Calculated properties

MgLaNO [Pmc21] was studied in MACE-MPA-0 (machine-learned potential), where its softest optical mode frequency at q = 0 (negative if unstable) equals 73.58 cm-1. ordered Cs$_{1.5}$Li$_{1.5}$As [R$\bar{3}$m] was studied in DFT-r2SCAN, where its electron effective mass m* equals 0.23 mₑ. Within HISS, hexagonal FeGe [P6/mmm] is found to have a cell volume per atom of 16 A^3/atom. In experiments on FeGe (P213), the volume is 12.89 Å³/atom (diffraction). Within EAM (force field), CuAuPt$_{4}$ [P4/mmm] is found to have a cell volume per atom of 15 A^3/atom. Ga$_{4}$Pb$_{3}$CdO$_{10}$ [P1] was studied in SevenNet-0 (machine-learned potential) (remark: without LO-TO splitting), where its maximum zone-center phonon frequency (no LO-TO splitting) equals 681 cm-1. Within DFT-HSE06, ZnSiN$_{2}$ [I$\bar{4}$2d] ((001)-plane biaxial strain: +1%, cell clamped out of plane) is found to have a calculated minimum direct band gap of 4.752 eV. Within DFT-HSE06, Ga$_{2}$Cu$_{2}$ZrY [P$\bar{6}$m2] is found to have a calculated E$_{gap}$ of 0.0 eV. K2HfWO6 [Fm-3m] was studied in DFT-r2SCAN (remark: doubtful), where its electron effective mass m* equals 0.50 mₑ. TaTi2Fe3Co3Si3 [Imm2] was studied in DFT-r2SCAN, where its average distance from Ta to its 8 nearest neighbors equals 2.496 Å. TiV2Ga4 [I4/mmm] was studied in DFT (LDA), where its near-Fermi-level density of states (DOS, window half-width ≈ 0.2 eV) equals 0.369 states/eV per atom. WNiSi2 [Cm] was studied in DFT-PBEsol, where its near-Fermi-level density of states (DOS, window half-width ≈ 0.2 eV) equals 0.438 states/eV per atom, its avg. Fermi velocity v$_{F}$ equals 3.575 10⁵ m/s, its shear modulus (VRH average) equals 77.03 GPa, its Young's modulus (Voigt–Reuss–Hill average) equals 206.6 GPa, its orientationally averaged unscreened plasma frequency equals 3.712 eV and its ρ × λ (directional average) equals 15.61 10⁻¹⁶ Ω m². Within DFT (LDA), PdZrSr$_{2}$O$_{6}$ [Fm$\bar{3}$m] is found to have a cell volume per atom of 13 A^3/atom. GaB$_{4}$P$_{4}$Sb [I$\bar{4}$] was studied in DFT-r2SCAN, where its cell parameter a equals 7.651 Å, its lattice constant c equals 4.878 Å, its D$_{calc}$ equals 4.171 g/cm³ and its average distance from each atom to its closest neighbor equals 2.047 Å. ordered Sn$_{0.5}$Ge$_{0.5}$Se$_{2}$ [C2/m] was studied in rVV10, where its cell volume per atom equals 25 A^3/atom. Cu$_{2}$Nb$_{3}$ [I4/mmm] (lattice parameters set to V$_{3}$Cu$_{2}$ values) was studied in DFT-PBEsol, where its basal-plane ρ$_{e}$-ph at room temperature equals 13.18 micro-ohm cm, its 300 K lattice-scattering resistivity along c equals 17.32 micro-ohm cm, its electron-phonon interaction constant lambda equals 0.540 and its electron mean free path at room temperature equals 6.556 nm. Bi$_{3}$AuCo [P2$_{1}$/m] (biaxial ε$_{∥}$ = +2%, (001) plane) was studied in PET-OMat-S (machine-learned potential) (remark: without LO-TO splitting), where its maximum zone-center phonon frequency (no LO-TO splitting) equals 193 cm-1.